Computed values

Pb₂SnI₆ (lead tin iodide) (P3̄m1, no. 164), S on the I site (SI) (site 1 of 3), 1 out of 24
functional: PBE+D3(BJ)
length of lattice vector a: 4.472 Å
cell parameter along the c axis: 20.97 Å
average distance from the dopant site to its 3 nearest neighbors: 2.781 Å
lattice volume change on a per-atom basis: -2.240 %

Cu₂CdSnO₄ (copper cadmium tin oxide) (C2/m, no. 12)
functional: GGA-PBEsol
length of lattice vector a: 11.76 Å
lattice constant b: 3.258 Å
cell parameter along the c axis: 5.913 Å
conventional unit cell angle β: 100.5 °

ordered Zn₀.₂₅Cd₀.₇₅S (P4̄3m, no. 215), Br on the S site (BrS), 1 out of 16
functional: GGA-PBE
length of lattice vector a: 5.862 Å
average distance from the dopant site to its 4 nearest neighbors: 2.856 Å
lattice volume change on a per-atom basis: 2.854 %

Fe7Co4Ni3 (P4/mmm), Zn substituting for Fe (site 3 of 4), 14.3% Zn
functional: GGA-PBEsol
length of lattice vector a: 2.842 Å
cell parameter along the c axis: 19.21 Å
average distance from the dopant site to its 14 nearest neighbors: 2.629 Å
lattice volume change on a per-atom basis: 0.790 %

ZrGeO₄ (Cmmm, no. 65)
functional: GGA-PBEsol
length of lattice vector a: 6.538 Å
lattice constant b: 6.677 Å
cell parameter along the c axis: 3.057 Å
crystallographic density Dx: 5.670 g/cc
mean nearest-neighbour (NN) spacing: 1.942 Å
minimum atomic pair distance r_min: 1.892 Å

orthorhombic AgF₂
functional: r2SCAN+D3(BJ)
length of lattice vector a: 5.198 Å
lattice constant b: 5.638 Å
cell parameter along the c axis: 5.572 Å
crystallographic density Dx: 5.933 g/cc
mean nearest-neighbour (NN) spacing: 2.089 Å
average interlayer distance d: 2.786 Å
measured: a = 5.568, b = 5.831, c = 5.101 Å (orthorhombic Pbca, single crystal, single-crystal X-ray diffraction, on the paper's own axes), density = 5.942 g/cm³ (293 K)

MgCdTe2 (P3m1)
functional: DFT-LDA
length of lattice vector a: 4.528 Å
cell parameter along the c axis: 7.393 Å
crystallographic density Dx: 4.956 g/cc
mean nearest-neighbour (NN) spacing: 2.768 Å
minimum atomic pair distance r_min: 2.759 Å

CdSnI₃Br (Cm, no. 8)
functional: rev-vdW-DF2
length of lattice vector a: 13.88 Å
lattice constant b: 4.302 Å
cell parameter along the c axis: 7.559 Å
crystallographic density Dx: 5.185 g/cc
mean nearest-neighbour (NN) spacing: 2.968 Å
conventional unit cell angle β: 101.0 °

Ta (Im-3m), Zr substituting for Ta, 3.12% Zr
functional: GGA-PBEsol
length of lattice vector a: 3.289 Å
average distance from the dopant site to its 8 nearest neighbors: 2.891 Å
lattice volume change on a per-atom basis: 0.576 %

GaBP₂ (P3m1, no. 156), Mg on the Ga site (MgGa), 1 out of 9
functional: GGA-PBEsol
length of lattice vector a: 3.467 Å
cell parameter along the c axis: 5.987 Å
average distance from the dopant site to its 4 nearest neighbors: 2.363 Å
lattice volume change on a per-atom basis: 0.064 %

Ba2InBi (Amm2)
functional: GGA-PBE
length of lattice vector a: 4.893 Å
lattice constant b: 5.321 Å
cell parameter along the c axis: 12.98 Å
crystallographic density Dx: 5.880 g/cc
mean nearest-neighbour (NN) spacing: 3.431 Å
minimum atomic pair distance r_min: 3.175 Å

RbSO₂F (P2₁/m, no. 11), H on the O site (HO), with 25% hydrogen
functional: r²SCAN
length of lattice vector a: 5.046 Å
lattice constant b: 5.595 Å
cell parameter along the c axis: 6.751 Å
average distance from the dopant site to its nearest neighbor: 1.372 Å
lattice volume change on a per-atom basis: -3.686 %